Simulation summary

- Ni$_{2}$Ge$_{3}$O$_{8}$ (C2/m): HSE06 total magnetic moment per atom 0.00 μ_B/atom
- SnHf$_{3}$ (Cmcm), (010) surface: r2SCAN+rVV10 E$_{surf}$ 1.80 J/m²
- ZnRbBr$_{3}$ (P2$_{1}$): r²SCAN cell volume per atom 38.3 Å^3/atom
- Hf$_{3}$N (R$\bar{3}$c): r²SCAN shear elastic modulus 88 GPa, Young modulus 223 GPa
- Zr$_{6}$CO (R32), (10$\bar{1}$4) surface: r²SCAN work function 3.30 eV
- CsFeO2 (Fd-3m), start: r²SCAN: G0W0@r2SCAN G0W0 quasiparticle band gap (r2SCAN starting point) 4.29 eV, smallest direct QP gap between same-spin bands from single-shot GW on r2SCAN 4.32 eV, spin splitting of the conduction band edge (r2SCAN+G0W0) 0.00 eV, quasiparticle spin splitting of the VB edge in r²SCAN-based G_0W_0 0.00 eV
- ZrHf$_{2}$N (R$\bar{3}$m): r²SCAN total magnetic moment per atom 0.00 μ_B/atom
- matlockite-type BaBrF (P4/nmm): TDDFT on the F centre (PBE0, in an embedded cluster) TDDFT ⟨E$_{abs}$⟩ of the F center 2.54 eV, position of the lowest-energy component of the F-center band from time-dependent DFT 2.44 eV, TD-DFT splitting of the F-centre absorption band 0.31 eV
- PdSrTeO$_{6}$ (P312), (0001) surface: r²SCAN E$_{surf}$ 0.99 J/m²
- zinc-blende GaBi (F-43m), (110) surface: RPBE (remark: relaxed again to a volume 10% larger than its try's) CO adsorption energy using the revised PBE functional of Hammer, Hansen and Nørskov -0.10 eV, COOH adsorption energy using the revised PBE functional of Hammer, Hansen and Nørskov 0.30 eV, ΔE_CO* − ΔE_COOH* calculated with RPBE -0.40 eV
- A-type Y$_{2}$O$_{3}$: r²SCAN shear elastic modulus 52 GPa, Young modulus 141 GPa [experiment: Y2O3 (Ia-3): Young's modulus = 173 GPa; Y2O3 (cubic, Ia-3): shear modulus = 65.5 GPa (polycrystal, 298 K, resonance)]
- AuRhTe4 (C2/m): r2SCAN+rVV10 bulk modulus B 55 GPa
- Pb$_{7}$SiO$_{16}$ (Immm): r²SCAN formation enthalpy -1.13 eV atom⁻¹
- Bi$_{2}$AsTe (R$\bar{3}$m), (10$\bar{1}$4) surface: r2SCAN+rVV10 E$_{surf}$ 0.37 J/m²
- Ba$_{3}$ScCO$_{3}$F$_{7}$ (Cmcm): r2SCAN+rVV10 total magnetic moment per atom 0.00 μ_B/atom
- MgNiIn (P63/mmc): r²SCAN crystallographic density D$_{x}$ 6.53 g/cc, energy above the convex hull of competing phases 64 meV per atom, E$_{coh}$ per atom 3.08 eV atom⁻¹, electronic DOS g(E$_{F}$) 0.37 per eV per atom